Computed values

A two-dimensional (2D) nanosheet of InSe (biaxial in-plane strain ε = +0.75%) was studied in HSE06@PBE, where its calculated band gap equals 2.27 eV.
Within PET-OMAD-S (machine-learned potential), CsKMgSe₂ (#115) is found to have an energy of formation of -0.86 eV per atom.
ordered NiGe₀.₅Si₀.₅ (#11) was studied in PBEsol, where its energy of formation equals -0.43 eV per atom.
Within PBEsol, ScCu₂InO₄ (#164) (-1% (0001) biaxial strain) is found to have a strain normal to the (0001) plane of 0.603 %.
Within MACE-MPA-0 (machine-learned potential), VWO₅ (#31) is found to have a volume of 13.5 Å³ per atom.
CrSBr (#59) was studied in rev-vdW-DF2, where its lattice constant a equals 3.521 Å, its lattice constant b equals 4.708 Å, its lattice constant c equals 7.978 Å, its density equals 4.117 g/cm³ and its mean distance to the nearest neighbour equals 2.422 Å. Experimentally, CrSBr (Pmmn) has a = 3.507, b = 4.748, c = 7.934 Å (orthorhombic FeOCl-type, 160 K, Pmnm setting, neutron powder diffraction, on the paper's own axes) and a density of 4.099 g/cm³ (single crystal, 294 K, X-ray density, single-crystal X-ray diffraction).
La3SmCr4O12 (Pm) was studied in PBE+U, where its volume equals 12.2 Å³ per atom.
Within vdW-DF-cx, ordered Mg₀.₄Zn₀.₆O (#160) (remark: doubtful: it includes the strain energy of another functional's geometry) is found to have an energy of formation of -2.02 eV per atom.
Nb₁₃Mn₈Al₉ (#160) was studied in PBE, where its net moment equals 0.00 μB per atom.
Within PBE, ScZnInO₄ (#160) (+1% (0001) biaxial strain) is found to have a volume of 13.2 Å³ per atom.
Within revPBE, face-centered cubic Au (+0.8% (001) biaxial strain) is found to have a density of states within about 0.2 eV of the Fermi level of 0.286 states/eV per atom, a mean Fermi velocity of 13.61 10⁵ m/s, an energy relative to the unstrained cell of -0.189 meV/atom and a mean in-plane stress, positive in tension of 0.001 GPa.
Within LDA, NbV2Si6 (C222) (at 4 GPa) is found to have a density of states within about 0.2 eV of the Fermi level of 0.486 states/eV per atom.
Sr₂FeOsO₆ (#225) was studied in PET-OMat-S (machine-learned potential), where its lowest optical phonon at the zone centre (negative if imaginary) equals -101.2 cm⁻¹.
Within PBE, RhCu₂Al₆ (#12) is found to have a volume of 16.6 Å³ per atom.
beta-Ca was studied in PET-OMAD-S (machine-learned potential), where its volume equals 40.1 Å³ per atom. Experiment gives Ca (Fm-3m) a volume of 43.34 Å³/atom (diffraction).
Within r²SCAN+D3(BJ), ordered Hf₀.₅Zr₀.₅TaSe₄ (#10) is found to have a calculated band gap of 0.00 eV.
Within PBEsol, ordered Cd₀.₅Zn₀.₅CuO₂ (#25) is found to have a net moment of 0.25 μB per atom.
Within MACE-MPA-0+D3(BJ) (machine-learned potential), LaYS3 (P3m1) is found to have an elastic constant C44 of 40.28 GPa, a Poisson's ratio (Hill average) of 0.380, a longitudinal speed of sound in a polycrystal of 4.546 km/s, a transverse speed of sound in a polycrystal of 2.000 km/s and an elastic Debye temperature of 231.5 K.
ZrTaSiGe (#6) was studied in PET-MAD-S 1.6 (machine-learned potential), where its bulk modulus equals 154 GPa.
CaPd₂P₂ (#139) was studied in r2SCAN, where its lowest optical phonon at the zone centre (negative if imaginary) equals 68.17 cm⁻¹.
ordered Hf₀.₅Ti₀.₅NbO₄ (#6) (uniaxially strained by -1.2% along [100]) was studied in r2SCAN, where its density of states within about 0.4 eV of the Fermi level equals 0.442 states/eV per atom, its energy relative to the unstrained cell equals 0.802 meV/atom and its uniaxial stress, positive in tension equals -1.596 GPa.
Within PBEsol, WMo₅N₆ (#12) is found to have a lattice constant a of 14.71 Å, a lattice constant b of 2.827 Å, a lattice constant c of 5.658 Å, a density of 10.55 g/cm³, a mean distance to the nearest neighbour of 2.153 Å and a β of the conventional cell of 90.02 °.
Ni₂InSb (#4) was studied in r2SCAN, where its density of states within about 0.2 eV of the Fermi level equals 0.428 states/eV per atom.
Within PBE, ordered LiCd₀.₅Zn₀.₅P (#160) (uniaxially strained by -1.5% along [11̄00]) is found to have a calculated band gap of 0.86 eV.